1. GeSi2N4 (Pm), neutral nitrogen vacancy (site 6 of 8), relative to the pure elements, supercell of 28 atoms: MACE-MPA-0 (machine-learned potential) E_form 3.6 eV
2. PtPdGeSi (Pmn21), (100)-oriented surface, 8.9 Å thick film: PET-OMat-S (machine-learned potential) surface energy γ 1.1 J/m^2
3. Bi2S3, phosphorus at the sulfur position (3-fold site) in a sheet, dopant: P, 8.33%: hybrid DFT (HSE06) (remark: doubtful) CBM depth below vacuum 6.3 eV
4. Ca3Sr (Pm-3m), (111) surface, 9.7 Å film: DFT-LDA E_vac − EF 1.6 eV
5. CGeSi14 (P-4m2), neutral oxygen in an interstitial position, relative to the pure elements, supercell of 32 atoms: SCAN (remark: doubtful: it includes the strain energy of another functional's geometry) E_form -3.1 eV
6. NiCo2S4 (I41/amd), neutral sulfur vacancy, relative to the pure elements, supercell of 28 atoms: DFT (PBE) E_form 2.3 eV
7. Ba2ScNbO6 (P4/mmm): MACE-MPA-0 (machine-learned potential) atomic volume 15 Å3/atom
8. Cd5ZnO6 (P-3m1), neutral cadmium vacancy (site 1 of 3), calculated in a cell of 36 atoms: HSE03 calculated largest spacing between adjacent energy levels near the Fermi level 0.695 eV, calculated HOMO-LUMO energy gap ΔEHL 0.000 eV, net magnetic moment of the simulation cell (spin only) 2.005 Bohr magnetons, maximum local spin moment 0.205 Bohr magnetons; vs observed: Cd5ZnO6 (alloy, Fm-3m): optical gap 2.88 eV (film, optical absorption)
9. ZrMoN2 (P-6m2), (11-20)-oriented surface, 5.9 Å thick film: DFT (PBEsol) mean density of states in a window of roughly ±0.2 eV centred on EF 0.726 states/eV per atom
10. CsRbI2 (R-3m): PBE+D4 (remark: doubtful: it includes the strain energy of another functional's geometry) formation energy per atom -1.7 eV atom⁻¹
11. MoSTe (P-3m1), 2D sheet, 2-layer: optB86b-vdW ionization potential (IP) 6.1 eV
12. PbTe, (010) film, about 8 Å thick: WC ionization potential (IP) 4.7 eV
13. Al2In4N3P3 (Cm): DFT (PBE) formation energy per atom -0.2 eV atom⁻¹
14. ThRh2Si2 (I4/mmm), (100)-oriented surface, 4.1 Å thick film: DFT (r2SCAN) mean nearest-neighbour distance 2.438 Å, vertical distance between the film's topmost and bottommost nuclei 2.461 Å, shortest interatomic distance 2.333 Å
15. WTiO4 (I-4m2), (100)-oriented surface, 7.7 Å thick film: DFT-LDA E_vac − EF 4.2 eV
16. La4HfTi3O14 (R-3m): MACE-MPA-0 (machine-learned potential) atomic volume 13 Å3/atom
17. MgZn4O5 (Cm), neutral native oxygen interstitial, calculated in a cell of 30 atoms: HSE06@PBE calculated largest spacing between adjacent energy levels near the Fermi level 2.818 eV, calculated HOMO-LUMO energy gap ΔEHL 2.818 eV; vs observed: Zn0.8Mg0.2O (alloy, wurtzite, P63mc): optical gap 3.75 eV (film, 300 K, nominal composition, Mg fraction 0.1725 by EDX, Tauc plot of absorption)
18. ZnSnAsSb (R3m), (11-20)-oriented surface, 10.6 Å thick film: PW91 (remark: doubtful: it includes the strain energy of another functional's geometry) surface energy γ 0.5 J/m^2
19. HfTaS2Te2, neutral tellurium vacancy in a sheet, relative to the pure elements, supercell of 36 atoms: DFT (PBEsol) E_form 2.0 eV
20. Ge3Si (P3m1): DFT-LDA calculated HOMO-LUMO energy gap ΔEHL 0.000 eV
21. NbW (Cmmm), (010)-oriented surface, 11.4 Å thick film: DFT (PBEsol) E_vac − EF 4.9 eV
22. TiSi2O6 (C2), gallium at the titanium position, substitution level 1/4: r2SCAN+D3(BJ)-ATM (remark: doubtful: it includes the strain energy of another functional's geometry) energy of substitution 6.5 eV
23. HfZr2Ti2N5 (C2/m): PW91 mean density of states in a window of roughly ±0.4 eV centred on EF 0.374 states/eV per atom
24. CaHfO2F2 (R3m), (11-20)-oriented surface, 3.7 Å thick film: DFT (PBEsol) mean nearest-neighbour distance 2.041 Å, vertical distance between the film's topmost and bottommost nuclei 2.591 Å, shortest interatomic distance 1.936 Å